Q: What does r2SCAN give for Ta2MnCo5B2 (P4/mbm)?
A: The average volume per atom is 10.9 Å³/atom.

Q: What does r2SCAN give for Sc4N (P2/m)?
A: The average volume per atom is 19.4 Å³/atom.

Q: What does r2SCAN give for Nb7C2 (C2/m) (no spin)?
A: The average volume per atom is 15.5 Å³/atom.

Q: What does r2SCAN give for BaAlO2(O2) (P1)?
A: The average volume per atom is 15.6 Å³/atom.

Q: What does r2SCAN+rVV10 give for BiFeO3 (Cc)?
A: The average volume per atom is 13.8 Å³/atom.
When BiFeO3 (R3c) is measured, the volume is 12.47 Å³/atom (295 K, diffraction).

Q: What does r2SCAN give for RaAg2Au4 (Pmc2_1)?
A: The average volume per atom is 22.2 Å³/atom.

Q: What does r2SCAN give for YCoIn2 (P2/m)?
A: The average volume per atom is 21.5 Å³/atom.

Task: estimate the r2SCAN+U+rVV10 result for Tl3FeI5 (Pmma).
Answer: average volume per atom 37.0 Å³/atom

Task: estimate the r2SCAN result for C15 CaIr2 (Fd-3m).
Answer: average volume per atom 17.8 Å³/atom

Task: estimate the r2SCAN result for Cr2GeC MAX phase (no spin).
Answer: average volume per atom 11.0 Å³/atom

Q: What does r2SCAN+rVV10 give for La2Co2S5 (Cmc2_1)?
A: The average volume per atom is 20.3 Å³/atom.

Q: What does r2SCAN+rVV10 give for Hf2CO2 (Pmn2_1)?
A: The average volume per atom is 12.3 Å³/atom.

Q: What does r2SCAN+U+rVV10 give for CaCu2O3 (Cmmm)?
A: The average volume per atom is 11.7 Å³/atom.

Q: What does r2SCAN give for Ge3MoN4 (P-1)?
A: The average volume per atom is 14.1 Å³/atom.

Q: What does r2SCAN give for Ni7B (C2/m)?
A: The average volume per atom is 9.9 Å³/atom.

Q: What does r2SCAN+rVV10 give for ordered BeTe0.5Se0.5 (P-4m2)?
A: The average volume per atom is 19.7 Å³/atom.

Task: estimate the r2SCAN result for TaVGe2 (C2/c).
Answer: average volume per atom 15.7 Å³/atom

Task: estimate the r2SCAN+U result for ZnSc2CrO6 (Pmc21).
Answer: average volume per atom 11.0 Å³/atom

Q: What does r2SCAN give for SrCa4Si2 (I4/mmm)?
A: The average volume per atom is 34.4 Å³/atom.

Task: estimate the r2SCAN result for AgGeF3 (Pa-3).
Answer: average volume per atom 16.4 Å³/atom

Task: estimate the r2SCAN result for CeTh2P2N2 (R-3m).
Answer: average volume per atom 21.1 Å³/atom

Q: What does r2SCAN+rVV10 give for AgAuRu2Se5 (Pc)?
A: The average volume per atom is 19.0 Å³/atom.

Q: What does r2SCAN give for BaCuZnF7 (P2_1/c)?
A: The average volume per atom is 12.9 Å³/atom.

Q: What does r2SCAN give for Zn3BN3 (P213)?
A: The average volume per atom is 11.1 Å³/atom.

Task: estimate the r2SCAN result for MgNb2O4 (Pnnm).
Answer: average volume per atom 11.2 Å³/atom

Task: estimate the r2SCAN result for TiFe2Ir3 (P-3m1).
Answer: average volume per atom 13.9 Å³/atom

Q: What does r2SCAN give for Cr2Mn2Ir3Pt (P-4m2)?
A: The average volume per atom is 13.8 Å³/atom.

Q: What does r2SCAN give for KSiON (Ima2)?
A: The average volume per atom is 13.4 Å³/atom.

Q: What does r2SCAN give for Ag3PdGaO4 (P4/nmm)?
A: The average volume per atom is 14.5 Å³/atom.

Task: estimate the r2SCAN result for MoMn4C2 (P2_1).
Answer: average volume per atom 11.7 Å³/atom

Q: What does r2SCAN+rVV10 give for CuSnSbS4 (Pnma)?
A: The average volume per atom is 21.7 Å³/atom.

Task: estimate the r2SCAN result for LiBe4H5(BH4)4 (P-4).
Answer: average volume per atom 10.7 Å³/atom